DFT results

Formula & Space group & Case & Method & Remark & Result & expt. \\
\hline
ordered Mg$_{6}$ZnIn$_{0.5}$Ga$_{1.5}$ & P$\bar{6}$ & - & SevenNet-0 (machine-learned potential) & - & volume 21 Å³ per atom & - \\
CoTeS$_{2}$ & R$\bar{3}$m & - & DFT-LDA & doubtful: it includes the strain energy of another functional's geometry & formation energy -0.4 eV per atom & - \\
Cr$_{23}$C$_{6}$ & Fm$\bar{3}$m & $\mathrm{Mn_{Cr}}$ center (3-fold site), on 1 of 23 sublattice sites & DFT (PBEsol) & - & substitution energy -0.1 eV & - \\
Au2ZnAl2 & Pmmn & - & r2SCAN+D3(BJ) & - & calculated band gap 0.0 eV & - \\
terbium hexaboride(111) surface & Pm$\bar{3}$m & 9.4 Å thick film & DFT (PBEsol) & - & mean distance to the nearest neighbour 1.796 Å; distance between the film's outermost nuclei 7.772 Å; shortest distance between two atoms 1.607 Å & - \\
Rb2NaCrF6 & Fm-3m & - & HSE06 hybrid DFT & - & largest spin moment on one atom 2.584 μB & - \\
Ti$_{2}$AlC MAX phase & P6$_{3}$/mmc & $\mathrm{Mo_{Al}}$ center, on 1 of 8 sublattice sites & HSE06 hybrid DFT & - & substitution energy 2.6 eV & - \\
ordered MgSe$_{0.5}$Te$_{0.5}$(11$\bar{2}$0) surface & R3m & 6.6 Å thick film & TASK & - & ionization potential 6.0 eV & - \\
ordered PtSSe$_{0.25}$Te$_{0.75}$ & Cm & $\mathrm{P_{S}}$ center (site 1 of 3), on 1 of 12 sublattice sites & DFT (PBEsol) & - & substitution energy 0.1 eV & - \\
Bi$_{2}$Se$_{2}$Te & C2/m & - & HSE06+D3 & - & volume 31 Å³ per atom & Bi2Se2Te (R-3m): volume 29.43 Å³/atom (diffraction) \\
CrCo5As & P4/mmm & neutral As vacancy, 28-atom cell & MS-PBEl & - & density of states within about 0.4 eV of the Fermi level 0.899 states/eV per atom; spin polarisation near the Fermi level -8.14 %; net spin moment of the cell 27.55 μB; largest spin moment on one atom 1.588 μB & - \\
Pt2Cu3 & P42/m & Ga substituting for Pt, 1 in 12 & DFT (PBEsol) & - & substitution energy -1.0 eV & - \\